Task: estimate the LMBJ result for the calcium magnesium selenide CaMgSe2 (space group R-3m) (with the lattice vectors of CaMgS2).
Answer: calculated minimum direct band gap 3.971 eV

Task: estimate the SCAN0 result for the zinc indium aluminum oxide ZnInAlO4 (space group Imma).
Answer: calculated minimum direct band gap 4.923 eV

Q: What does PBEsol give for Mg2Zn5Se2Te5 (space group R3m)?
A: The calculated minimum direct band gap is 0.576 eV.

Q: What does mTASK give for Li2O (space group Fm-3m)?
A: The calculated minimum direct band gap is 8.952 eV.

Q: What does HSE06 give for CdZn5S4Te2 (space group Cm)?
A: The calculated minimum direct band gap is 1.795 eV.

Q: What does WC give for the magnesium mercury sulfide Mg3HgS4 (space group Cmmm)?
A: The calculated minimum direct band gap is 0.170 eV.

Task: estimate the GW (G0W0 from r²SCAN) result for InGaZnO4 (space group R3m).
Answer: calculated minimum direct band gap 3.090 eV
Measurements on InGaZnO4 (R-3m) find a band gap of 3.27 eV (powder, optical gap).

Q: What does r²SCAN+rVV10 give for Sr2SnI6 (space group C2/m) (+3% biaxial strain in the (001) plane)?
A: The calculated minimum direct band gap is 2.706 eV.

Task: estimate the mBJ result for chalcopyrite MgSnAs2.
Answer: calculated minimum direct band gap 1.292 eV

Q: What does HSE06 give for the magnesium cadmium telluride MgCd3Te4 (space group P-43m)?
A: The calculated minimum direct band gap is 1.943 eV.

Task: estimate the HSE06 result for NaHgSbSe4 (space group I-4).
Answer: calculated minimum direct band gap 2.128 eV, G_H 4.62 GPa, Young's modulus (Voigt–Reuss–Hill average) 12.57 GPa, elastic stiffness constant C11 21.15 GPa, elastic stiffness constant C12 9.97 GPa and elastic stiffness constant C13 13.40 GPa

Q: What does PBEsol give for SrClBr (space group R-3m) ((11-20) biaxial strain, ε = -1%)?
A: The calculated minimum direct band gap is 4.738 eV.

Task: estimate the r²SCAN+rVV10 result for SrAl2O4 (strontium aluminate) (space group Ama2).
Answer: calculated minimum direct band gap 4.431 eV
In experiments on SrAl2O4 (P21), the band gap is 6.5 eV.

Q: What does HSE06 give for the indium gallium arsenide In4GaAs5 (space group Imm2)?
A: The calculated minimum direct band gap is 0.428 eV and the m_h* (harmonic average over directions) is 0.071 m0.
When Ga0.2In0.8As (alloy, F-43m) is measured, the band gap is 0.51 eV (film, 300 K, direct, epitaxial single crystal on (100) GaAs, n = 1e17 to 1e18 cm-3, electroreflectance).

Task: estimate the HSE06 result for Ga3NP2 (space group Imm2) (with the lattice vectors of Al3NP2).
Answer: calculated minimum direct band gap 1.306 eV

Q: What does evGW0@r²SCAN give for SrZrF6 (space group Fm-3m)?
A: The calculated minimum direct band gap is 11.41 eV.